DFT results

monoclinic Fe9CoPt2 in No. 12 by EAM (force field) => compression modulus 221 GPa
tetragonal PdNiSi in No. 129 by PBEsol => compression modulus 209 GPa
tetragonal CeTeF in No. 129 by SevenNet-l3i5 (machine-learned potential) => compression modulus 49 GPa
Cs2MgGe in Cmcm by MACE-MPA-0 (machine-learned potential) => compression modulus 13 GPa
BiSeBr in P63mc by PET-OMAD-S+D3(BJ) (machine-learned potential) => compression modulus 30 GPa
triclinic InPS3Se in No. 1 by r2SCAN => compression modulus 22 GPa
melilite-type Ca2MgSi2O7 by PBEsol => compression modulus 93 GPa; vs measured: bulk modulus = 93.5 GPa (powder, synchrotron X-ray diffraction)
cubic VGe in No. 198 by HSE06 => compression modulus 178 GPa
trigonal Hf2NbS5Te in No. 156 by r2SCAN+rVV10 => compression modulus 37 GPa
tetragonal NbCo3Al2 in No. 123 by MACE-MPA-0 (machine-learned potential) => compression modulus 189 GPa
tetragonal CdGeAs2 in No. 115 by PET-OMat-S (machine-learned potential) => compression modulus 50 GPa; vs measured: CdGeAs2 (I-42d): bulk modulus = 69.7 GPa
monoclinic InAl2P2Sb in No. 8 by PBEsol => compression modulus 68 GPa
trigonal Cu7Pd2 in No. 162 by EAM (force field) => compression modulus 128 GPa
Cs2CrOBr5 in I4mm by CHGNet 0.3.0 (machine-learned potential) => compression modulus 10 GPa
rhombohedral Sc2Rh4ZnGe in No. 166 by PBEsol => compression modulus 184 GPa
monoclinic HgGeSe in No. 11 by PET-OMat-S (machine-learned potential) (remark: doubtful: it relaxed to a cell whose proportions differ from the given one's by over 8%) => compression modulus 14 GPa
orthorhombic MnCoB2 in No. 26, under an applied pressure of 6 GPa by MACE-MPA-0 (machine-learned potential) => compression modulus 260 GPa
Sc4PtAu2Ga in R-3m by PBEsol => compression modulus 115 GPa
tetragonal NaMg2AlSe4 in No. 121 by SG4 => compression modulus 35 GPa
orthorhombic Ni3Zn3Ga2 in No. 47 by r2SCAN => compression modulus 147 GPa
tetragonal MgTiGa2 in No. 123 by PBEsol => compression modulus 93 GPa
orthorhombic Hg4CdSe4Te in No. 44 by Stillinger-Weber (force field) => compression modulus 49 GPa
tetragonal Hf2MnIr2NiAl2 in No. 115, using the Ti2MnIr2NiAl2 cell parameters by r2SCAN => compression modulus 306 GPa
cubic Pt7Pb in No. 225 by PBEsol => compression modulus 241 GPa
P2-type NaCoO2 by PET-OMat-S (machine-learned potential) => compression modulus 135 GPa
orthorhombic TiMo in No. 59 by PET-OMat-S (machine-learned potential) => compression modulus 160 GPa
Pt3Co5Pd2 in P3m1 by PET-OMat-S (machine-learned potential) => compression modulus 195 GPa
Al4SnC2Se in P-6m2 by PET-OMat-S (machine-learned potential) => compression modulus 120 GPa
cubic SnTiCl6 in No. 225 by LDA => compression modulus 38 GPa
FeNi4 in I4/m by MACE-MPA-0 (machine-learned potential) => compression modulus 202 GPa
cubic Sc2Ni2S7 in No. 227 by PET-OMAD-S (machine-learned potential) => compression modulus 107 GPa
monoclinic FeAuAs4 in No. 10 by SevenNet-l3i5 (machine-learned potential) (remark: doubtful: it relaxed to a cell whose proportions differ from the given one's by over 8%) => compression modulus 115 GPa